Simulation summary

Formula  Symmetry  Case  experiment  Method  Atomic volume [Å³/atom]
ordered Zn0.2Hg0.8S0.2Se0.2Te0.6  Cm, #8  -  -  Stillinger-Weber (force field)  29.3
Mg2BN2Br  C2/c  at 8 GPa  -  LAK  14.1
TiRh4  I4/m, #87  -  -  r²SCAN  14.0
ScHfRu2  Immm, #71  -  -  r²SCAN  16.5
WMoSi4  P4/mmm  -  -  SevenNet-0 (machine-learned potential)  13.7
CuAlS2  P3m1, #156  -  CuAlS2 (I-42d): volume 18.57 Å³/atom (diffraction)  r²SCAN  16.4
AgPd2Sn  P4mm, #99  -  -  r²SCAN  17.4
ordered Sc0.75In0.25N  Pm-3m, #221  under 3 GPa  -  r²SCAN  11.6
InAl5PAs5  Pmm2, #25  under 2 GPa  -  PET-OMAD-S (machine-learned potential)  22.6
Ba2Bi2O2Se3  C2/m, #12  -  Ba2Bi2O2Se3 (P21/c): volume 26.45 Å³/atom (295 K, diffraction)  SevenNet-l3i5 (machine-learned potential)  27.5
Ta2Si  P63/mmc, #194  -  -  GGA-PBEsol  15.9
BaB2SnO6  R-3  -1.5% biaxial strain in the (0001) plane  -  GGA-PBEsol  12.7